Computed values

crystal  space group  system  functional  remark  result  measured
CaCdZnO₃  P2₁/m  -  DFT (PBEsol)  -  mean electron effective mass 0.23 m_e  -
Pd₅SnSe₂  I4/mmm  -  HSE06+D3(BJ)  -  computed band gap 0.0 eV  -
FrAgF₅  C2/m  (010) biaxial strain, ε = +2%  PET-MAD-S 1.6 (machine-learned potential)  -  volume 19 Å³/atom  -
TaMoIr10  C2/m  -  AM05+SOC  -  density of states within about 0.4 eV of the Fermi level 0.694 states/eV per atom  -
Mg₂PdAg  Fm3̄m  -  EAM (force field)  -  volume 19 Å³/atom  -
dipotassium ditelluride (KTe)  Pbam  (001) biaxial strain, ε = -2.4%  DFT (r2SCAN)  -  static dielectric constant 13  -
Ca₂MnN₂  C2/m  -  DFT (LDA)  not the ground state  net magnetic moment 0.2 μB/atom  -
Hf₃Fe₂Ni  P4/mmm  +2% uniaxial deformation along [100]  hybrid DFT (HSE06)  -  computed band gap 0.0 eV  -
SrCaMgAsSb  Cmc2₁  -  vdW-DF3-opt2  -  formation energy -1.1 eV/atom  -
Ag₅Sn  R32  -  hybrid DFT (HSE06)  without LO-TO splitting  highest zone-center phonon frequency 153 cm-1  -
AcCuOTe  P4/nmm  -  hybrid DFT (HSE06)  -  computed smallest direct gap 2.234 eV  -
Mn3Co4Zn  R-3m  -  DFT (r2SCAN)  -  lowest optical phonon at the zone centre (negative if imaginary) 111.0 cm⁻¹  -
LaIrAs  I4₁md  (100) biaxial strain, ε = +2%  DFT (PBEsol)  without LO-TO splitting  highest zone-center phonon frequency 243 cm-1  -
HfSiO4  I41/amd  +2% biaxial strain in the (100) plane, other dimensions held  OFR2  -  energy relative to the unstrained cell 15.16 meV/atom; mean in-plane stress, positive in tension 11.25 GPa  -
Y₂Ga₃N₅  Imm2  -  DFT (PBEsol)  -  formation energy -0.9 eV/atom  -
calcium metagermanate (CaGeO₃)  Cmcm  -  PET-MAD-S 1.6 (machine-learned potential)  -  mean lattice thermal conductivity at 300 K 18.15 W/(m K); mean lattice thermal conductivity at 300 K with a single isotope of each element 18.59 W/(m K)  -
Sc₆SnSi₂Te₃  C2/m  -  DFT (PBEsol)  doubtful: it relaxed to a cell whose proportions differ from the given one's by over 8%  formation energy -1.0 eV/atom  -
Ni₈Sn  I4/mmm  -  DFT (PBEsol)  -  formation energy -0.1 eV/atom  -
PtPbBiO₆  P312  biaxially strained by +2.4% in the (0001) plane, cell otherwise fixed  hybrid DFT (HSE06)  -  lowest optical phonon at the zone centre (negative if imaginary) 77.72 cm⁻¹  -
zinc-blende GaSb  F-43m  at 1 GPa  r2SCAN+D4  -  volume 28 Å³/atom  -
chalcopyrite copper gallium diselenide  I4̄2d  -  hybrid DFT (HSE06)  -  lattice constant a 5.650 Å; lattice constant c 11.11 Å; density 5.455 g/cm³; mean distance to the nearest neighbour 2.431 Å; shortest distance from Ga to its first shell of neighbours 2.429 Å; longest distance from Ga to its first shell of neighbours 2.429 Å  a = 5.596, c = 11.004 Å (chalcopyrite), density 5.56 g/cm³ (chalcopyrite)
cuprite (cuprous oxide)  -  -  PET-MAD-S 1.6 (machine-learned potential)  -  volume 13 Å³/atom  volume 12.97 Å³/atom (diffraction)
Ba2AgAu4Sb3  P-4m2  -  rev-vdW-DF2  -  formation energy -0.5 eV/atom  -
Pd₂NiGa  P4/mmm  -  DFT (r2SCAN)  -  formation energy -0.4 eV/atom  -